{"formula": "WMo3C4", "sg": "Pmm2, orthorhombic", "xc": "r2SCAN meta-GGA", "average DOS within approximately ±0.2 eV of the Fermi level [states/eV per atom]": 0.188}
{"formula": "BiSbO4", "sg": "Cmmm, orthorhombic", "xc": "DFT (PBE)", "lowest Γ-point phonon frequency excluding acoustic modes (imaginary reported as negative) [cm⁻¹]": 73.85, "ε∞ (isotropic average)": 6.441}
{"formula": "HfSiO4", "sg": "F-43m, cubic", "case": "under biaxial strain of +2% in the (111) plane", "xc": "DFT (PBE)", "remark": "without LO-TO splitting", "highest optical phonon frequency at Γ [cm⁻¹]": 1031, "experiment": "unstrained HfSiO4 (I41/amd): highest zone-centre phonon 1022 cm⁻¹ (powder, Raman spectroscopy)"}
{"formula": "hexagonal-diamond Ge", "sg": "P63/mmc, hexagonal", "case": "+2.4% strain along the [11-20] axis, no transverse cell relaxation", "xc": "Tersoff (force field)", "remark": "without LO-TO splitting", "highest optical phonon frequency at Γ [cm⁻¹]": 323, "experiment": "unstrained Ge (4-layer polytype, P63/mmc): highest zone-centre phonon 299 cm⁻¹ (powder, Raman)"}
{"formula": "Ge5Si3", "sg": "R3m", "case": "+2.25% uniaxial strain along [0001], other dimensions held", "xc": "GFN1-xTB (tight binding)", "remark": "doubtful: the gap is so narrow that the bands may be inverted", "reciprocal of the direction-averaged inverse hole effective mass [m₀]": 0.131}
{"formula": "ScInN2", "sg": "P4/mmm, tetragonal", "case": "uniaxial strain ∥ [001]: +3%", "xc": "DFT (PBE)", "lowest Γ-point phonon frequency excluding acoustic modes (imaginary reported as negative) [cm⁻¹]": 69.03}
{"formula": "MgZnO2", "sg": "R-3m", "xc": "PBE+D3(BJ)", "average volume per atom [Å³ per atom]": 9.6}
{"formula": "tetragonal SrRuO3", "sg": "I4/mcm, tetragonal", "case": "uniaxial strain ∥ [100]: +1.5%", "xc": "DFT (PBE)", "net magnetization [Bohr magnetons per atom]": 0.35, "experiment": "unstrained SrRuO3 (orthorhombic distorted perovskite (GdFeO3 type), Pnma): saturation moment per atom 0.28 μB (high-field magnetization)"}
{"formula": "TiSiO4", "sg": "F-43m, cubic", "xc": "AM05", "average volume per atom [Å³ per atom]": 20.8}
{"formula": "In3GaTe2Se2", "sg": "F222, orthorhombic", "case": "uniaxial strain ∥ [001]: +1%", "xc": "LAK", "theoretical lowest direct band-gap energy E_dir [eV]": 0.396}
{"formula": "rhombohedral perovskite LaCrO3", "case": "uniaxial strain ∥ [0001]: +1.5%", "xc": "MACE-MPA-0 (machine-learned potential)", "E(ε) − E(0) [meV atom⁻¹]": 1.528, "applied uniaxial stress (σ > 0 for tension) [GPa]": 2.661}
{"formula": "BiTaSe4", "sg": "P-6m2, hexagonal", "case": "under biaxial strain of -3% in the (0001) plane", "xc": "r2SCAN meta-GGA", "theoretical electronic band gap [eV]": 0.00}